How well do first-principles methods describe hexagonal Y(OH)3 (P63/m)?

Volume. Calculations give 8.619 Å³/atom with HSE, 8.919 Å³/atom with SevenNet-0 (machine-learned potential), 8.844 Å³/atom with GGA-PBE, 8.62 Å³/atom with r²SCAN, 8.644 Å³/atom with SevenNet-l3i5+D3(BJ) (machine-learned potential), 8.372 Å³/atom with GGA-PBEsol, 8.806 Å³/atom with PET-OMat-S (machine-learned potential), 8.825 Å³/atom with MACE-MPA-0 (machine-learned potential), 8.48 Å³/atom with r2SCAN+rVV10, 8.171 Å³/atom with PET-OMAD-S+D3(BJ) (machine-learned potential), 7.966 Å³/atom with LDA and 8.56 Å³/atom with the RPA on the volume (on r2SCAN's orbitals). In the lab it is 8.59 Å³/atom (diffraction).

Formation energy. Calculations give -2.103 eV/atom with MACE-MPA-0 (machine-learned potential), -2.151 eV/atom with r2SCAN+rVV10, -2.104 eV/atom with r²SCAN, -2.054 eV/atom with GGA-PBEsol, -1.954 eV/atom with GGA-PBE, -2.065 eV/atom with HSE, -1.99 eV/atom with SevenNet-0 (machine-learned potential), -2.374 eV/atom with LDA and -1.995 eV/atom with SevenNet-l3i5+D3(BJ) (machine-learned potential). In the lab it is -339.5 kcal/mol, or -2.103 eV/atom (formation enthalpy, 298 K).

Lattice constant c. Calculations give 3.539 Å with GGA-PBE, 3.516 Å with HSE, 3.49 Å with GGA-PBEsol and 3.53 Å with r²SCAN. In the lab it is 3.53 Å (Y(OH)3 type), 3.55 Å (hexagonal) and 3.544 Å (hexagonal, X-ray diffraction).